Calculated properties

At the r²SCAN+D4 level, ZrCl3 (space group P63/mcm) shows a density of 3.02 g/cm^3 and an energy relative to competing phases of 8 meV/atom. When ZrCl3 (hexagonal) is measured, the density is 3 g/cm³. According to DFT-PBEsol, SrNiCuSi (space group R3m) has an average volume per atom of 18.5 Å³/atom. At the DFT-HSE06 level, Cs2NaSc3Hf2S10 (space group Cm) shows a theoretical direct band gap of 2.93 eV and a theoretical fundamental gap including spin–orbit effects of 2.55 eV. At the DFT-r2SCAN level, Ba2ThTeO6 (space group R-3) shows an average volume per atom of 17.2 Å³/atom. At the HSE06+D3 level, KNH2 (space group P2_1/m) shows a theoretical energy gap of 3.78 eV. At the DFT-r2SCAN level, NaCaBO3 (space group P6_3/mmc) shows a formation enthalpy of -2.72 eV/atom. At the HSE06 with spin-orbit coupling level, LaBiO2Te (space group I4mm) shows an overall uniaxial spin fraction at the conduction band minimum in HSE06 of 50 %, a difference between the minimum direct gap and the fundamental gap (HSE06+SOC) of 0.16 eV and a ΔE_valley (VBM, HSE06) of 0.000 meV. According to r²SCAN+rVV10, alpha-BeI2 (space group Ibam) has an average volume per atom of 34.0 Å³/atom. When it is measured, the volume is 34.29 Å³/atom (diffraction). At the r²SCAN+rVV10 level, La2RhAs (space group R-3m) shows a density of 6.90 g/cm^3, an energy relative to competing phases of 181 meV/atom, an E_coh of 5.46 eV/atom and a Fermi-level density of states of 0.04 per eV per atom. At the PBE0 level, BaCaNH (space group R3m) shows a theoretical energy gap of 3.47 eV. At the DFT-HSE06 level, Ra2ScSbO6 (space group Fm-3m) shows a theoretical direct band gap of 5.06 eV. At the r²SCAN+rVV10 level, LiBi2InTe4 (space group R-3m) shows an ε(0) of 168.5. At the r²SCAN+rVV10 level, olivine-type Mg2SiSe4 shows a formation enthalpy of -1.08 eV/atom. At the DFT-r2SCAN level, B2 RuSi shows a magnetization M of 0.00 μB per atom. At the a calculation of effective masses (r²SCAN on HSE06's structure, without spin-orbit coupling) level, Li5Cd2O4 (space group P2/c) shows an effective hole mass mh* along the direction of smallest mass of 0.75 m_0, a splitting between the top two valence bands at the VBM of 1.47 eV, a minimum interband spacing to the next-higher band over near-edge electron states of 0.46 eV, a smallest separation ΔE_min to the next band for near-edge hole states of 1.24 eV, a magnitude of the exchange splitting of the conduction band edge of 0.00 eV and an energy separation between the VBM and the opposite-spin valence band edge of 0.00 eV. At the r²SCAN+rVV10 level, NbS2ICl (space group Cm) shows a magnetization M of 0.00 μB per atom. At the a fit to the RPA's screening (on r²SCAN's bands) level, α-SnSe (space group Pnma) shows a reciprocal screening length of 1.19 Å⁻¹. According to GW (G0W0 from r²SCAN), NaCaSb (space group F-43m) has a theoretical energy gap of 2.74 eV. At the r²SCAN with independent particles and HSE06's gap, at long wavelengths level, K34Cd5SiO24 (space group P31m) shows an independent-particle birefringence Δn in the long-wavelength limit of 0.006 and a long-wavelength refractive index (IPA) of 1.73. At the r²SCAN+rVV10 level, Ba2PbO3 (space group Immm) shows a density of 7.43 g/cm^3 and an E_coh of 4.95 eV/atom. According to DFT-r2SCAN, TaAs (space group I41md) has a density of 12.23 g/cm^3 and a Fermi-level density of states of 0.04 per eV per atom. According to DFT-r2SCAN, NaLi2Cl3 (space group Cmc2_1) has an average volume per atom of 22.8 Å³/atom. At the DFT-r2SCAN level, BeIn2F4 (space group Pnma) shows a formation enthalpy of -2.55 eV/atom. According to DFT-HSE06, GaSe (space group P-6m2) has a theoretical direct band gap of 1.86 eV. Measurements on it find a smallest direct gap of 2.03 eV (ε, single crystal, 300 K, from excitonic lineshape fit to absorption edge, E perpendicular to c, optical absorption).